| crystal | symmetry | case | expt. | theory | remark | result |
|---|---|---|---|---|---|---|
| GaLa2Sn | Amm2 | - | - | SevenNet-l3i5 (machine-learned potential) | - | mean atomic volume 30.5 Å³/atom |
| InLuOSe2 | P4/nmm | - | - | AM05 | doubtful | direction-averaged hole mass mh (harmonic mean) 0.878 m₀ |
| Pt2ScZn | Fmmm | - | - | rMS-RPBEl | - | N(E) within ~0.4 eV of EF 0.295 states/eV per atom |
| CuTi3 | Pm-3n | - | - | WC | - | formation enthalpy -0.09 eV/atom |
| C3Ca3Se | Cmmm | - | - | HSE06 | - | formation enthalpy -0.63 eV/atom |
| Ag3SbO4 | P-43n | -1% uniaxial strain along [110] | - | r2SCAN | - | N(E) within ~0.4 eV of EF 0.381 states/eV per atom; strain energy per atom 0.107 meV per atom; σ (uniaxial, tension positive) -0.199 GPa |
| LaAuZn2Si | Imm2 | - | - | r2SCAN | - | λep 0.400; electron mean free path at 300 K 8.312 nm |
| In2NiCu | P4/mmm | - | - | r²SCAN+rVV10 | - | N(E) within ~0.2 eV of EF 0.250 states/eV per atom; ⟨vF⟩ 10.06 10⁵ m/s |
| orthorhombic LaO3Sc | - | (001) in-plane biaxial strain of +0.8% | unstrained LaO3Sc (Pnma): band gap = 6.0 eV (onset of optical conductivity) | HSE06 | - | calculated band gap 5.87 eV |
| B3CPt8 | P4/mmm | - | - | r2SCAN | - | mean atomic volume 12.9 Å³/atom |
| Ag2CuZn | P4mm | - | - | HSE06 | - | calculated band gap 0.00 eV |
| Al5P3Se3 | Pmm2 | - | - | PBEsol | doubtful | electron band mass 0.37 m₀ |